LAK run on CdMg3O4 [Pm-3m] (remark: doubtful) finished: reciprocal of the direction-averaged inverse hole effective mass = 0.649 mₑ
MACE-MPA-0 (machine-learned potential) run on HfTiVN3 [I4mm] finished: atomic volume = 10.2 Å³/atom
LAK run on Pb2W [P6222] finished: calculated band-gap energy = 0.00 eV
rigid-ion Morse (force field) run on Sn2GeSiO8 [Cmmm], +0.75% uniaxial deformation along [010] finished: atomic volume = 10.4 Å³/atom
GGA-PBEsol run on PtSeTe [P3m1], -1.2% uniaxial deformation along [11-20] finished: near-Fermi-level density of states (DOS, window half-width ≈ 0.2 eV) = 0.339 states/eV per atom, E_strain = 1.236 meV/atom, applied uniaxial stress (σ > 0 for tension) = -1.457 GPa
PBE+D3 run on GeSi9C2 [Pm], +1% uniaxial strain along [100] finished: near-Fermi-level density of states (DOS, window half-width ≈ 0.4 eV) = 0.092 states/eV per atom
PET-OMat-S (machine-learned potential) run on AlGa2InAs4 [Cm], +1.5% uniaxial deformation along [001], cell otherwise fixed finished: E_strain = 1.919 meV/atom, applied uniaxial stress (σ > 0 for tension) = 1.605 GPa
PBE+D3(BJ) run on AuBSe2 [P3m1], biaxially strained by -4.5% in the (0001) plane, cell otherwise fixed finished: near-Fermi-level density of states (DOS, window half-width ≈ 0.2 eV) = 0.208 states/eV per atom, E_strain = 62.62 meV/atom, ⟨σ∥⟩ (tension positive) = -13.27 GPa
GGA-PBEsol run on SnSi3O8 [C2] finished: d_min(O–first shell) = 1.618 angstrom, maximum first-shell bond length around oxygen = 1.635 angstrom
SevenNet-l3i5 (machine-learned potential) run on HfSiCSn [P3m1] finished: atomic volume = 19.3 Å³/atom
HSE run on InGaS3 [P63/mmc] finished: calculated min. direct gap = 0.898 eV; vs experiment: InGaS3 (P61): band gap = 2.73 eV (imaging spectroscopic ellipsometry)
SevenNet-0 (machine-learned potential) run on HgCd3S3Se [P3m1] finished: second-order elastic constant C44 = 11.69 GPa, Voigt-Reuss-Hill Poisson ratio ν_VRH = 0.371, longitudinal sound speed in the polycrystalline material = 3.506 km/s, vt (polycrystal) = 1.588 km/s, θD from the mean sound velocity = 177.0 K
PET-OMat-S (machine-learned potential) run on In2B2N3P [P3m1] finished: atomic volume = 12.5 Å³/atom
GGA-PBE run on Co2P [Fm-3m] finished: bulk elastic modulus = 222 GPa
HSE03 run on AlInP2 [R3m], (0001)-plane biaxial strain: +1% finished: calculated band-gap energy = 1.78 eV; vs experiment: In0.5Al0.5P (zincblende random alloy, F-43m): smallest direct gap = 2.6 eV (film, low-temperature optical absorption)
PET-MAD-S 1.6 (machine-learned potential) run on NaAg4Cl5 [C2/m] finished: lowest zone-center optical phonon frequency (negative if imaginary) = 33.95 cm-1
r²SCAN run on Ti3TaSi4 [Pmmm] finished: lattice parameter a = 3.580 angstrom, b-axis lattice constant = 4.377 angstrom, lattice constant c = 7.551 angstrom, calculated density = 6.133 g/cm3, avg. NN distance rNN = 2.595 angstrom, d_min(Ta–first shell) = 2.624 angstrom
GGA-PBEsol run on La5N4P [C2/m] finished: ΔEf = -1.36 eV per atom
PW91 run on cubic perovskite AgMgF3 [Pm-3m] finished: calculated min. direct gap = 2.655 eV
r²SCAN run on PbGe3S4 [Cm] finished: reciprocal of the direction-averaged inverse hole effective mass = 0.327 mₑ
r²SCAN run on Sn4Fe3Ru [R3] finished: magnetization M = 0.73 Bohr magnetons per atom
AM05 run on CdSiBi2 [I-42d] finished: atomic volume = 33.8 Å³/atom
PET-MAD-S 1.6 (machine-learned potential) run on TiHfCN [P3m1] finished: atomic volume = 11.0 Å³/atom
MACE-MPA-0 (machine-learned potential) run on PbCd5Se6 [P3m1] finished: ΔEf = -0.59 eV per atom
r2SCAN+SOC run on Zn4ThC4 [I4/m] finished: near-Fermi-level density of states (DOS, window half-width ≈ 0.2 eV) = 0.741 states/eV per atom
GGA-PBEsol run on AlIr [P63/mmc] finished: atomic volume = 15.5 Å³/atom
GGA-PBEsol run on NbVO4 [P21] finished: near-Fermi-level density of states (DOS, window half-width ≈ 0.4 eV) = 0.441 states/eV per atom, DOS spin polarization near EF = 71.20 %, largest atomic spin magnetic moment = 1.619 μ_B
MACE-MPA-0 (machine-learned potential) run on Mn2PtRu [F-43m] (remark: not the ground state) finished: second-order elastic constant C11 = 97.37 GPa, second-order elastic constant C12 = 179.2 GPa, second-order elastic constant C44 = 55.41 GPa
MACE-MPA-0 (machine-learned potential) run on VRbCl3 [P63/mmc], (0001)-plane biaxial strain: +2.25% finished: E_strain = 2.347 meV/atom, ⟨σ∥⟩ (tension positive) = 0.502 GPa
r²SCAN run on LaSnPt2 [P4/mmm] finished: calculated band-gap energy = 0.00 eV
DFT-LDA run on Pb2RbKO3 [R-3m] finished: ΔEf = -1.45 eV per atom
MS2 run on Bi2O2Se [I4/mmm] finished: lowest zone-center optical phonon frequency (negative if imaginary) = 48.21 cm-1